First-principles data

Al-site Be (next to 5 As and 1 P) in Al₆As₄GaP₃ in #12 (1 out of 18) was studied in DFT (r2SCAN), where its mean density of states in a window of roughly ±0.4 eV centred on E_F equals 0.347 states/eV per atom.
The (100) surface of Li2SrGeS4 in I-42m (13.0 Å film) was studied in hybrid DFT (HSE06), where its theoretical band gap equals 3.4 eV. In the lab, bulk Li2SrGeS4 (I-42m) shows an optical gap of 3.75 eV (at an unstated temperature, from the absorption edge).
As₅LaY₄ in #12 was studied in MACE-MPA-0 (machine-learned potential), where its formation energy equals -1.5 eV atom⁻¹.
Within DFT (r2SCAN), the (11-20) surface of alpha-CTa2 in P-3m1 (7.7 Å film) is found to have a mean density of states in a window of roughly ±0.2 eV centred on E_F of 0.564 states/eV per atom.
Te-site Se (site 1 of 5) in HgPb₇Te₈ in #47 (1 out of 16) was studied in r²SCAN+rVV10, where its substitutional energy equals -0.3 eV.
Within SCAN+rVV10, the (100) surface of CaIr2GaSi in P4/nmm (6.2 Å film) (remark: doubtful: it includes the strain energy of another functional's geometry) is found to have a surface energy per unit area of 1.9 J/m².
Within DFT (r2SCAN), Se-site Cl (4-fold site) in Se₄Ti₃ in #176 (1 out of 16) is found to have a cell parameter a of 9.872 Å, a c of 3.581 Å, a ⟨d_NN⟩ (dopant site, 4-fold coordination) of 2.597 Å and a change in average atomic volume of -0.331 %.
Within hybrid DFT (HSE06), Pt-site Au in NbPt₂ in #71 (1 out of 18) (remark: doubtful: it includes the strain energy of another functional's geometry) is found to have a substitutional energy of 1.0 eV.
A neutral Ag-on-Pt antisite (site 3 of 3) in Pt5AgZn4 in P4/mmm (40-atom cell, from the pure elements) was studied in DFT (PBEsol), where its formation energy equals 0.2 eV.
Within DFT (PBEsol), a (112̄0) slab of AlF₆LiRb₂ in #164 (slab thickness = 8.8 Å) is found to have a theoretical min. direct gap of 5.673 eV.
Within hybrid DFT (HSE06), a (112̄0) slab of C₄NbSiTi₂ in #156 (slab thickness = 8.1 Å) (remark: doubtful: it includes the strain energy of another functional's geometry) is found to have a surface energy per unit area of 1.9 J/m².
Cu₃PS₄ in #215 was studied in DFT (r2SCAN), where its cell parameter a equals 5.156 Å, its mass per unit volume equals 4.239 g/cm^3, its nearest-neighbor distance averaged over all atoms equals 2.166 Å and its mean P–neighbor distance (4 nearest neighbors) equals 2.098 Å.
A neutral Zr vacancy in GeO₈TiZr₂ in #21 (48 atoms per supercell) was studied in r²SCAN+D3(BJ), where its cell spin magnetic moment equals 4 Bohr magnetons and its maximum site-projected spin moment equals 0.549 Bohr magnetons.
The (10-11) surface of hcp Ni in P63/mmc (5.6 Å film) was studied in DFT (PBEsol), where its nearest-neighbor distance averaged over all atoms equals 2.409 Å, its height difference between the highest and lowest nuclei in the film equals 3.944 Å and its smallest interatomic separation equals 2.399 Å.
ordered Sc₂LiAl₀.₅Ga₁.₅ in #38 was studied in DFT (r2SCAN), where its mean Al–neighbor distance (9 nearest neighbors) equals 2.839 Å.
Within DFT (r2SCAN), a neutral Sn vacancy (next to 4 S and 2 Se) in S₂Se₂SnTi in #8 (36 atoms per supercell) is found to have an average outward displacement of the defect's nearest neighbors of -0.242 Å and a largest host-atom relaxation distance of 1.560 Å.